Computed values

With r2SCAN+D3(BJ), we obtain for GaSCl (R3m, no. 160) a formation energy of -1.11 eV/atom.
Calculations on CuZnTe2 (P3m1, no. 156) with DFT-PBEsol yield a formation energy of -0.16 eV/atom.
Calculations on carbon ditelluride (CTe2) (Pbcn, no. 60) (+2.4% biaxial strain in (001), no Poisson relaxation) with r2SCAN+D3(BJ) (remark: doubtful) yield an electron effective mass of 0.84 m_e.
With DFT-PBEsol, we obtain for GaAlPAs (Pmm2, no. 25) ((001) in-plane biaxial strain of -3%) an energy relative to the unstrained cell of 15.99 meV/atom and a mean in-plane stress, positive in tension of -4.049 GPa.
With DFT (r2SCAN), we obtain for BaSiP2O8 (C2/m, no. 12) an electron effective mass of 0.53 m_e.
Calculations on C14 ZrMn2 (P63/mmc) (no spin) with rev-vdW-DF2 yield a volume of 14.0 Å³/atom.
With DFT-PBEsol, we obtain for PbTi2SnO6 (Amm2, no. 38) (under uniaxial strain of -1.5% in the [100] direction) (remark: doubtful) an electron effective mass of 1.12 m_e.
Calculations on La3Ag3Bi4 (I-43d, no. 220) with DFT (r2SCAN) yield an electron effective mass of 0.31 m_e.
Calculations on HoBi2O4I (P4/mmm, no. 123) with DFT-PBEsol yield a magnetic moment of 0.50 μB/atom.
Calculations on TaSn4S7Se3 (P3m1, no. 156) with r2SCAN+D3(BJ) yield a volume of 23.1 Å³/atom.
With DFT-PBEsol, we obtain for Na2HgSnSe4 (I-42m, no. 121) a static dielectric constant of 18.9.
With DFT (r2SCAN), we obtain for YCoAl2 (Cmcm, no. 63) a volume of 17.6 Å³/atom.
Calculations on ZrCoGa5 (P4/mmm, no. 123) (cell parameters taken from LuCoGa5) with mBEEF yield a density of states within about 0.2 eV of the Fermi level of 0.379 states/eV per atom.
With PET-OMat-S (machine-learned potential), we obtain for Ti2TaVN2 (P4mm, no. 99) (remark: without LO-TO splitting) a highest zone-center phonon of 634 cm-1.
With RPA@r2SCAN, we obtain for Ca2TeSe2 (I4/mmm) a formation energy of -1.58 eV/atom.
Calculations on MoMn3Te4 (P-43m, no. 215) with SOGGA (remark: doubtful) yield a formation energy of 0.07 eV/atom.
With BEEF-vdW, we obtain for NbSi3C4 (Amm2) (at 6 GPa) a density of states within about 0.2 eV of the Fermi level of 0.281 states/eV per atom.
Calculations on AuGaSSe (P3m1, no. 156) (cell parameters taken from InGaSSe) with r2SCAN+D3(BJ) yield a density of states within about 0.2 eV of the Fermi level of 0.606 states/eV per atom and a mean Fermi velocity of 4.481 10⁵ m/s.
Calculations on Mg4Sc6HfZr (I4/mmm, no. 139) with PET-MAD-S 1.6 (machine-learned potential) yield a volume of 23.7 Å³/atom.
With SevenNet-l3i5 (machine-learned potential), we obtain for LaAlSe3 (Pm-3m, no. 221) a volume of 24.0 Å³/atom.
Calculations on Sc2AlNbO7 (C2/m, no. 12) (C2/m atomic arrangement with 100% mixed pairs) with HSE06+BSE yield a binding energy of the lowest direct exciton of 1.063 eV, an energy of the lowest bright exciton of 4.413 eV, an onset of strong absorption (10 per μm) of 4.514 eV, a reflectance at 589 nm of 10.84 % and a refractive index at 589 nm of 1.982.
With SCAN+rVV10, we obtain for BeHgZn3Te5 (Imm2, no. 44) a volume of 27.9 Å³/atom.
Calculations on Sc3Co2Al4 (P-6, no. 174) (AFM stacking of FM (0001) layers) with PBEsol+SOC yield a density of states within about 0.2 eV of the Fermi level of 0.672 states/eV per atom, a largest spin moment on one atom of 0.513 μB and a largest orbital moment on one atom, in size of 0.017 μB.
With DFT-PBEsol, we obtain for In2SnSTe2 (P3m1, no. 156) a bulk modulus of 46 GPa.
With DFT-PBEsol, we obtain for Ti2Cr (I4/mmm) a lowest optical phonon at the zone centre (negative if imaginary) of 153.6 cm⁻¹.
Calculations on Cd5HgS5Se (Cm, no. 8) with DFT (LDA) yield an electron effective mass of 0.06 m_e.
With evGW0@r2SCAN, we obtain for SbN9 (R-3, no. 148) (at 1 GPa) a theoretical smallest direct gap of 5.011 eV and a median energy of the optical transitions of 8.106 eV.
With PET-OMat-S (machine-learned potential), we obtain for nickel pyrovanadate (Ni2V2O7) (C2/c, no. 15) (remark: not the ground state) a volume of 13.9 Å³/atom. As measured, Ni2V2O7 (P21/c) has a volume of 11.33 Å³/atom (diffraction).
Calculations on vacancy-ordered double perovskite cesium hexabromotellurate (under uniaxial strain of -0.75% in the [001] direction) with GLLB-SC yield a theoretical smallest direct gap of 3.700 eV.
Calculations on FeSnPb (Ima2) with v2-sregTM yield a theoretical band gap of 0.00 eV.
With DFT-PBEsol, we obtain for BaZnGe2O6 (R-3) (on the lattice of SrZnGe2O6) a hole mass (harmonic mean over directions) of 1.769 m_e, a shear modulus (Hill average) of 54.31 GPa, a Young's modulus (Hill average) of 144.7 GPa, an elastic constant C11 of 273.5 GPa and an elastic constant C12 of 104.3 GPa.
Calculations on SnSiO4 (F-43m) with DSH yield a theoretical band gap of 8.49 eV.